At the r²SCAN level, the (112̄0) surface of LiN₃ (lithium azide) [R3̄m] (4.9 Å film) shows a VBM depth below vacuum of 6.0 eV.

According to r²SCAN+D3(BJ)+SOC, the point defect N_C in PtTi₃C₂ [P6₃/mmc] (1 in 16) (remark: doubtful: it includes the strain energy of another functional's geometry) has an energy of substitution of -2.1 eV.

At the HSE level, the (100) surface of ScGe₂ (scandium digermanide) [Cmcm] (7.7 Å film) shows a theoretical band gap Eg of 0.0 eV. Experimentally, bulk ScGe2 (Cmcm) has a band gap of 0 eV (a metal, no gap).

At the WC level, the point defect W_Ta in MoNbTaP₃ [P3m1] (1 in 4) shows a DOS near EF (about ±0.4 eV) of 0.379 states/eV per atom.

According to optB86b-vdW, neutral Te on the Au site in K5AuO2Te [P4/mmm, tetragonal] (36-atom cell, from the pure elements) (remark: doubtful: it includes the strain energy of another functional's geometry) has a ΔEf of 0.0 eV.

According to GGA-PBEsol, the point defect Bi_Si (next to 6 Pt and 3 Zr) in Pt₄Zr₃Si₄ [C2/m] (1 in 12) (remark: doubtful: it relaxed to a cell whose proportions differ from the given one's by over 8%) has an energy of substitution of 3.1 eV.

At the PET-OMat-S (machine-learned potential) level, the neutral point defect V_Ca in Mg₂Ca₆N [Fm3̄m] (36-atom cell, from the pure elements) shows a ΔEf of 1.1 eV.

According to HSE, Hg₆CdTe₇ [Cm] has a theoretical HOMO-LUMO gap of 0.101 eV.

According to GGA-PBEsol, Pt₃Ru₂ [R3̄m] has an E_form of 0.0 eV/atom.

At the HSEsol level, the (110) surface of GaInSSe [Pmn2₁] (11.8 Å film) (remark: doubtful: the cells may differ in a second way, such as a distortion that only some of them made, so their differences needn't come from the stated change) shows an electron affinity (EA) of 3.6 eV.

At the PBEsol+U level, the (110) surface of HfFe₂F₈ [I4̄2m] (3.5 Å film) (remark: doubtful: it includes the strain energy of another functional's geometry) shows a surface energy σ of 0.9 J/m2.

At the r²SCAN-L level, GaTi₆Si [P6̄m2] shows a DOS near EF (about ±0.4 eV) of 0.960 states/eV per atom.

At the GGA-PBEsol level, Zr₆NO₂ [Pnnm] shows an incompressibility of 171 GPa.

At the HSE level, the (010) surface of PtCs₄O₄ [C2/m] (6.6 Å film) shows a theoretical lowest direct bandgap of 1.218 eV.

At the GGA-PBEsol level, Rh₄RuHf₅ [P4/mmm] shows an E_form of -0.8 eV/atom.

At the GGA-PBEsol level, the (110) surface of Hf5TaFe4 [P4/mmm] (4.4 Å film) shows a surface energy σ of 2.2 J/m2.

According to GGA-PBEsol, the point defect P_O (site 2 of 2) in PdSO₄ (palladium sulfate) [C2/c] (1 in 32) has a theoretical maximum bandgap in the neighbourhood of the Fermi energy of 0.609 eV and a theoretical HOMO-LUMO gap of 0.609 eV.

At the r²SCAN level, the (110) surface of Co4PtNi4 [I4/mmm] (5.3 Å film) shows an average nearest-neighbor distance of 2.473 Å, a slab thickness d between the centres of the outermost atoms of 3.620 Å and a shortest nearest-neighbor distance of 2.426 Å.

At the HISS level, Sc3PTe [P-1] shows a DOS near EF (about ±0.4 eV) of 0.537 states/eV per atom.

According to r²SCAN, In₂Sb₂Se₃Te₃ [P1] has a DOS near EF (about ±0.4 eV) of 0.250 states/eV per atom.

According to TPSSh, ordered Si₀.₅Ge₀.₅O₂ [C2] has a theoretical band gap Eg of 5.6 eV.

At the rVV10 level, Sn₂CaS₅ [Pmmn] shows a mean atomic volume of 27 A^3/atom.

At the optPBE-vdW level, a two-dimensional structure of ScPS₄ (scandium thiophosphate) shows a theoretical maximum bandgap in the neighbourhood of the Fermi energy of 1.978 eV and a theoretical HOMO-LUMO gap of 1.978 eV.

At the r²SCAN+SOC level, the neutral point defect V_Nb (site 1 of 5) in Sn₃PtNb₁₂ [Pmmm] (32-atom cell, from the pure elements) shows a ΔEf of 2.4 eV.